First-principles data

Crystal	Symmetry	System	Method	Remark	E_form [eV atom⁻¹]	experiment
HfZr2N3	P-3m1	-	DFT-PBE	-	-1.76	-
SnSiO4	C2	-	DFT (LDA)	-	-2.18	-
A-type lanthanum(III) oxide	-	-	TPSS	-	-3.47	formation enthalpy = -1796 kJ/mol
FeCoB2	Pmn21	-	DFT-PBEsol	doubtful: it includes the strain energy of another functional's geometry	-0.45	-
ruthenium disulphide	Pnnm	-	DFT-r2SCAN	-	-0.70	RuS2 (cubic, Pa-3): formation enthalpy = -0.7113 eV/atom (298 K)
SnSi2C3	Imm2	-	DFT (LDA)	-	0.63	-
gamma-titanium monoaluminide	P4/mmm	-	DFT-r2SCAN	-	-0.45	formation enthalpy = -72.7 kJ/mol, or -0.377 eV per atom
Sn2GeSi5	Amm2	-	r²SCAN+rVV10	doubtful: it includes the strain energy of another functional's geometry	0.09	-
Ga2TeSe	R3m	-	PBE+D3(BJ)	-	-0.41	-
Cs2Li2BrCl3	P-4m2	-	DFT-PBE	-	-1.89	-
Mo2CoS4	C2/m	-	DFT-PBE	-	-0.62	-
FePTe3	C2/m	-	optB86b-vdW	doubtful: it includes the strain energy of another functional's geometry	-0.01	-
CdHgS2	Pmn2_1	-	PBE+D3(BJ)	doubtful: it includes the strain energy of another functional's geometry	-0.44	-
MnFe	P4/mmm	-	WC	doubtful: it includes the strain energy of another functional's geometry	0.05	-
Cs2Pt3S2Se2	Fmm2	-	DFT-PBE	doubtful: it includes the strain energy of another functional's geometry	-0.69	-
Ba4Al2TaNbO12	I4/mmm	-	MACE-MPA-0 (machine-learned potential)	-	-3.02	-
molybdenum tetraphosphide	C2/c	-	MACE-MPA-0 (machine-learned potential)	-	-0.33	-
PdNiBi2	P-3m1	-	MACE-MPA-0 (machine-learned potential)	-	-0.18	-
SnGeSb4Te2S6	Cm	-	rev-vdW-DF2	-	-0.31	-
Zr2TiN3	P-3m1	-	DFT-PBE	doubtful: it includes the strain energy of another functional's geometry	-1.70	-
Hf5MnAs4	C2/m	-	DFT-PBEsol	-	-0.86	-
MgZn3S3Te	Amm2	-	MACE-MPA-0 (machine-learned potential)	-	-0.84	-
Mg2Cd2HgS5	R3m	-	DFT-PBEsol	-	-0.84	-
Ni4As3Bi	Imm2	-	DFT-r2SCAN	doubtful: it includes the strain energy of another functional's geometry	-0.19	-
W3SeS5	-	atomically thin sheet	rev-vdW-DF2	-	-0.82	-
aluminium niobate	Cmc2_1	-	DFT-PBEsol	-	-2.69	-
Al4HfZrC5	R3m	-	revPBE	doubtful: it includes the strain energy of another functional's geometry	-0.44	-
NbSe2	P63/mmc	sheet, 1 layer	SCAN	doubtful: it includes the strain energy of another functional's geometry	-0.91	-
WMo2	Cmmm	-	PET-OMAD-S (machine-learned potential)	-	0.00	-
Ta2NbAl9	C2/m	-	DFT (LDA)	-	-0.37	-
In3Al3P2Sb4	Cm	-	DFT-PBE	-	-0.14	-
SnSO	Pna21	-	DFT-r2SCAN	doubtful: it includes the strain energy of another functional's geometry	-0.86	-